Calculated properties

| Crystal | Space group | System | observed | Method | Remark | Result |
|---|---|---|---|---|---|---|
| tetragonal KNaPbN2 | No. 115 | under uniaxial strain of +1.5% in the [110] direction | - | WC | doubtful | DOS within ~0.2 eV of E_F 0.186 states/eV per atom |
| cubic VNiSi | No. 216 | - | - | GGA-PBEsol | - | a 5.420 Å; mass density 5.744 g/cm3; mean nearest-neighbor separation 2.347 Å; min. Si–1NN distance 2.347 Å; maximum distance from Si to its first-shell neighbors 2.347 Å |
| cubic indium | No. 221 | - | - | LDA (VWN) | - | DOS within ~0.2 eV of E_F 0.533 states/eV per atom; average band velocity magnitude at E_F 13.56 10⁵ m/s |
| rutile iron(II) fluoride | - | - | - | GGA-PBEsol | - | calculated smallest direct gap 0.348 eV |
| trigonal Ge2Al2Te5 | No. 164 | - | - | LDA | without LO-TO splitting | highest phonon wavenumber at q = 0 (without LO–TO splitting) 294 cm⁻¹ |
| InGa7Se8 | P3m1 | - | - | r2SCAN+D3(BJ) | - | directionally averaged hole effective mass (harmonic mean) 0.259 m0 |
| monoclinic WTi2SnS8 | No. 12 | under uniaxial strain of +2% in the [001] direction | - | GFN1-xTB (tight binding) | - | DOS within ~0.4 eV of E_F 0.582 states/eV per atom; elastic strain energy 1.419 meV atom⁻¹; uniaxial stress σ (positive in tension) 1.445 GPa |
| tetragonal zirconium germanate | No. 115 | - | ZrGeO4 (I41/a): volume = 10.41 Å³/atom (diffraction) | MS2 | - | average volume per atom 10.6 Å³/atom |
| hexagonal NbTiAlC | No. 187 | - | - | GGA-PBE | doubtful: it includes the strain energy of another functional's geometry | relative energy E_rel (reference: P-3m1 ordering) -22.70 meV atom⁻¹ |
| In3GaSe3S | - | sheet, +2.4% biaxial strain in its plane | - | GLLB-SC | - | directionally averaged hole effective mass (harmonic mean) 2.704 m0 |
| lead(II) oxide | - | nanosheet, ΔL/L_0 = +3% along the in-plane direction orthogonal to a shortest lattice vector, other dimensions clamped | - | GGA-PBE | - | mean nearest-neighbor separation 2.356 Å; geometric thickness (center to center of the outermost atoms) 2.346 Å; min. Pb–1NN distance 2.356 Å; maximum distance from Pb to its first-shell neighbors 2.376 Å |
| cubic BAs | F-43m | -0.8% biaxial strain in the (001) plane | - | GFN1-xTB (tight binding) | - | elastic strain energy 1.738 meV atom⁻¹; mean biaxial stress (tension positive) -2.689 GPa |
| Co2Cr3MnO8 | R-3m | - | - | PBE+U | - | maximum local spin moment 4.060 μ_B |
| monoclinic MoCrC2Se2 | No. 10 | - | - | LDA | - | a 4.979 Å; b-axis length 3.018 Å; lattice constant c 5.777 Å; mass density 6.556 g/cm3; mean nearest-neighbor separation 2.072 Å; conventional unit cell angle β 105.7 degrees |
| spinel tricobalt tetrasulfide | - | under uniaxial strain of +1.5% in the [001] direction, other dimensions fixed | - | GGA-PBE | - | DOS within ~0.4 eV of E_F 0.629 states/eV per atom |
| CSi7 | P3m1 | - | - | r²SCAN | - | DOS within ~0.2 eV of E_F 0.072 states/eV per atom |
| Na2PO8Cl | P3 | -3% uniaxial strain along [0001] | - | RPBE | doubtful: it relaxed to a cell whose proportions differ from the given one's by over 8% | elastic strain energy 1.167 meV atom⁻¹; uniaxial stress σ (positive in tension) -0.403 GPa |
| rhombohedral As2AlN3 | No. 146 | - | - | PET-OMat-S (machine-learned potential) | - | formation energy 0.21 eV/atom |
| Ga3AlPAs3 | Pm | - | - | HSE06@PBE | - | calculated smallest direct gap 1.835 eV |
| Ti3Nb3C4 | P3m1 | - | - | LDA | - | formation energy -0.60 eV/atom |
| orthorhombic ZrTiPb2 | No. 51 | - | - | PET-OMat-S (machine-learned potential) | - | average volume per atom 23.0 Å³/atom |
| monoclinic SnGe2O6 | No. 15 | +1% equibiaxial strain in (001) | - | HSE06@PBE | - | calculated E_gap 3.99 eV |
| titanium dioxide(B) | No. 12 | -3% equibiaxial strain in (001) | - | SevenNet-l3i5 (machine-learned potential) | - | elastic strain energy 22.38 meV atom⁻¹; mean biaxial stress (tension positive) -9.734 GPa |
| rhombohedral Mo6Al7 | No. 166 | - | - | GGA-PBEsol | - | a 5.011 Å; lattice constant c 26.30 Å; mass density 6.661 g/cm3; mean nearest-neighbor separation 2.535 Å; min. Al–1NN distance 2.471 Å; maximum distance from Al to its first-shell neighbors 2.980 Å |
| MoSSe | - | nanosheet | - | revPBE | - | ionization energy 5.50 eV |
| ZnGeN2 | P3m1 | +1.6% uniaxial strain along [11-20] | unstrained ZnGeN2 (Pna21): highest zone-centre phonon = 785.9 cm⁻¹ (single crystal, polarized micro-Raman) | GGA-PBE | without LO-TO splitting | highest phonon wavenumber at q = 0 (without LO–TO splitting) 738 cm⁻¹ |
| trigonal SbVAs2Cl2 | No. 156 | - | - | LDA | - | magnetic moment per atom 0.11 μB per atom |
| tetragonal Mn2CoFe | No. 123 | - | - | r²SCAN | doubtful | magnetic moment per atom 1.76 μB per atom |
| cubic magnesium oxide | No. 225 | - | band gap = 7.8 eV (direct) | GW (G₀W₀@PBE) | - | calculated E_gap 7.22 eV |
| SnVGe2 | P-4m2 | - | - | vdW-DF-cx | - | DOS within ~0.2 eV of E_F 0.715 states/eV per atom; electron spin polarization in an energy window around E_F 88.44 %; maximum local spin moment 1.215 μ_B |
| rhombohedral CdZn4O5 | No. 160 | - | - | GGA-PBE | doubtful: the gap is so narrow that the bands may be inverted | effective mass of electrons 0.08 m0 |
| rhombohedral In2Ga3N5 | No. 160 | -3.6% equibiaxial strain in (0001) | - | SevenNet-0+D3(BJ) (machine-learned potential) | - | elastic strain energy 35.08 meV atom⁻¹; mean biaxial stress (tension positive) -12.51 GPa |